{"compound": "RbTlS", "space_group": "P3m1", "method": "r²SCAN", "ΔE_f [eV per atom]": -0.8}
{"compound": "Mn2PtGe", "space_group": "P4/mmm", "method": "SevenNet-0 (machine-learned potential)", "frequency of the lowest Γ-point optical mode (negative values denote imaginary frequencies) [1/cm]": -72.38}
{"compound": "CuAl4", "space_group": "R-3m", "method": "GGA-PBEsol", "single-crystal elastic constant C33 [GPa]": 165.9, "single-crystal elastic constant C44 [GPa]": 38.72, "Poisson's ratio (Voigt–Reuss–Hill average)": 0.328, "longitudinal wave velocity of the polycrystalline aggregate [km/s]": 6.163, "polycrystalline transverse sound velocity [km/s]": 3.122, "Debye characteristic temperature from elastic data [K]": 421.9}
{"compound": "BeZnSi₂Sb₄", "space_group": "#82", "method": "GGA-PBEsol", "bulk modulus K [GPa]": 59}
{"compound": "ordered AgInSe₁.₅S₀.₅", "space_group": "#6", "method": "r²SCAN", "N(E) within ~0.2 eV of E_F [states/eV per atom]": 0.040}
{"compound": "HfGe2", "space_group": "Cmcm", "observed": "volume 18.03 Å³/atom (diffraction)", "method": "optB88-vdW", "atomic volume [Å³/atom]": 19}
{"compound": "ordered W₀.₅Mo₀.₅O₃", "space_group": "#160", "system": "at 4 GPa", "method": "r²SCAN", "atomic volume [Å³/atom]": 14}
{"compound": "Pb₂HgSn₂S₅", "space_group": "#166", "method": "r²SCAN", "frequency of the lowest Γ-point optical mode (negative values denote imaginary frequencies) [1/cm]": -35.05}
{"compound": "ordered Pt₃In₀.₅Al₀.₅", "space_group": "#123", "method": "GGA-PBEsol", "N(E) within ~0.2 eV of E_F [states/eV per atom]": 0.714, "G_Hill [GPa]": 82.66, "modulus of elasticity (Hill average) [GPa]": 222.3, "single-crystal elastic constant C11 [GPa]": 314.3, "single-crystal elastic constant C12 [GPa]": 208.6, "single-crystal elastic constant C13 [GPa]": 195.8}
{"compound": "Y₆Co₄NiPd", "space_group": "#139", "method": "HISS", "calculated band-gap energy [eV]": 0.0}
{"compound": "GeSi₅", "space_group": "#119", "system": "-0.8% uniaxial strain along [001]", "method": "B1WC", "calculated direct gap E_g,dir [eV]": 1.175}
{"compound": "ordered Ba₀.₂₅Ca₀.₇₅HN", "space_group": "#107", "method": "TPSS", "atomic volume [Å³/atom]": 13}
{"compound": "CaCrF₆", "space_group": "#148", "method": "r²SCAN", "net spin moment [μB/atom]": 0.2}
{"compound": "TiPdPtGa", "space_group": "#216", "system": "on the lattice of TiPdNiGa", "method": "HSE12s", "frequency of the lowest Γ-point optical mode (negative values denote imaginary frequencies) [1/cm]": 82.52}
{"compound": "Pb3GeS4", "space_group": "R-3m", "method": "GGA-PBEsol", "bulk modulus K [GPa]": 62}
{"compound": "Ca₂RhAl₃", "space_group": "#166", "method": "LDA", "N(E) within ~0.2 eV of E_F [states/eV per atom]": 0.495}
{"compound": "YCuMnGe2", "space_group": "I-4m2", "method": "GGA-PBEsol", "frequency of the lowest Γ-point optical mode (negative values denote imaginary frequencies) [1/cm]": 106.5}
{"compound": "ordered YSb₀.₂P₀.₈", "space_group": "#71", "method": "GGA-PBEsol", "N(E) within ~0.2 eV of E_F [states/eV per atom]": 0.142}
{"compound": "Cd₂La₂CuAgP₄", "space_group": "#8", "method": "HSE12", "remark": "doubtful", "average electron effective mass [mₑ]": 0.32}
{"compound": "TiMo₂RuN₂", "space_group": "#44", "method": "r2SCAN+SOC", "calculated band-gap energy [eV]": 0.0}
{"compound": "ordered Ga₂Te₂.₅Se₀.₅", "space_group": "#8", "method": "PET-OMAD-S+D3(BJ) (machine-learned potential)", "highest Γ-point phonon frequency of the simulation cell [1/cm]": 248.6}
{"compound": "beta-cristobalite SiO₂", "space_group": "#122", "system": "+4.5% biaxial strain in the (110) plane", "observed": "unstrained SiO2 (phase not stated): band gap 9.0 eV (300 K)", "method": "evGW@r2SCAN", "calculated band-gap energy [eV]": 9.7}
{"compound": "NbW2Mo5", "space_group": "I4/mmm", "method": "HSE", "remark": "doubtful: it includes the strain energy of another functional's geometry", "ΔE_f [eV per atom]": -0.1}
{"compound": "TiMoSi₄", "space_group": "#22", "method": "BEEF-vdW", "calculated band-gap energy [eV]": 0.0}